Dy$_2$MgS$_4$ (space group C2/m) / DFT-r2SCAN / ΔH$_f$: -2.16 eV per atom
Mn$_2$GaC MAX phase (space group P6$_3$/mmc) / DFT-r2SCAN / ΔH$_f$: -0.17 eV per atom
Ca$_2$La$_2$Cu$_3$O$_8$ (space group I4/mmm) / r2SCAN+U / ΔH$_f$: -2.46 eV per atom
Ag$_3$ScZrTe$_5$ (space group Pm) / r2SCAN+rVV10 / ΔH$_f$: -0.68 eV per atom
Au3IrOF4 (space group P-1) / r2SCAN+rVV10 / ΔH$_f$: -0.94 eV per atom
Cu$_2$MoO$_6$ (space group C2) / DFT-r2SCAN / ΔH$_f$: -1.20 eV per atom
AuGaZrO$_4$ (space group C2/c) / DFT-r2SCAN / ΔH$_f$: -2.25 eV per atom
Ta$_{12}$B$_2$N$_5$ (space group Cm) / DFT-r2SCAN / ΔH$_f$: -0.95 eV per atom
Pb$_2$Ta$_2$O$_7$ (lead pyrotantalate) (space group Cmc2$_1$) / DFT-r2SCAN / ΔH$_f$: -2.50 eV per atom
ScAs$_3$S$_6$ (space group P6$_3$) / r2SCAN+rVV10 / ΔH$_f$: -0.58 eV per atom
Cs4Sb2IBrCl10 (space group P4mm) / HSEsol / ΔH$_f$: -1.43 eV per atom
CoGaTaS$_5$ (space group P-1) / r2SCAN+rVV10 / ΔH$_f$: -0.74 eV per atom
Zn3O2Se (space group P21) / r2SCAN+rVV10 / ΔH$_f$: -1.33 eV per atom
HfAlC (space group Pmma) / DFT-PBEsol / ΔH$_f$: -0.63 eV per atom
NiSi$_2$O$_5$ (space group P1) / r2SCAN+U / ΔH$_f$: -2.54 eV per atom
ZnRh$_2$SiS$_6$ (space group Cm) / r2SCAN+rVV10 / ΔH$_f$: -0.73 eV per atom
Mg$_3$NiFe$_2$Sc$_2$Mo$_4$O$_{16}$ (space group P2/m) / r2SCAN+U / ΔH$_f$: -2.43 eV per atom
Mn$_2$FeAl (space group Imm2) / DFT-r2SCAN / ΔH$_f$: -0.16 eV per atom
CrWF$_7$ (space group P4$_2$/mmc) / r2SCAN+U+rVV10 / ΔH$_f$: -2.71 eV per atom
CuCrO2 (space group R-3m) / DFT-HSE06 / ΔH$_f$: -1.72 eV per atom; vs measured: formation enthalpy -670.8 kJ/mol (delafossite 3R, powder, 298 K, third-law analysis of literature emf data with measured heat capacity)
SrCuCrF$_6$ (space group I4/mmm) / r2SCAN+U / ΔH$_f$: -2.92 eV per atom
ScZrN (space group P3m1), spin-unpolarized / DFT-r2SCAN / ΔH$_f$: -1.28 eV per atom
Zn3WO6 (space group C2/c) / DFT-r2SCAN / ΔH$_f$: -1.88 eV per atom
NdHfAl$_2$ (space group P6$_3$/mmc) / DFT-r2SCAN / ΔH$_f$: -0.42 eV per atom
SnVO$_2$ (space group P-1) / r2SCAN+U+rVV10 / ΔH$_f$: -1.86 eV per atom
Cr$_3$SiTe$_4$ (space group Cmmm), spin-unpolarized / DFT-r2SCAN / ΔH$_f$: 0.27 eV per atom
CaPd$_2$O$_2$(SeO$_4$) (space group P-1) / DFT-r2SCAN / ΔH$_f$: -1.24 eV per atom
YRhCdSi (space group Pnma), spin-unpolarized / DFT-r2SCAN / ΔH$_f$: -0.78 eV per atom
Ba2AgTaO5 (space group Cmcm) / DFT-r2SCAN / ΔH$_f$: -2.70 eV per atom
Sb$_4$Te$_3$Se$_3$ (space group Cm) / r2SCAN+rVV10 / ΔH$_f$: -0.21 eV per atom
Mg$_3$HfO$_5$ (space group Pc) / DFT-r2SCAN / ΔH$_f$: -3.19 eV per atom
TaReB (space group Pmma) / DFT-r2SCAN / ΔH$_f$: -0.63 eV per atom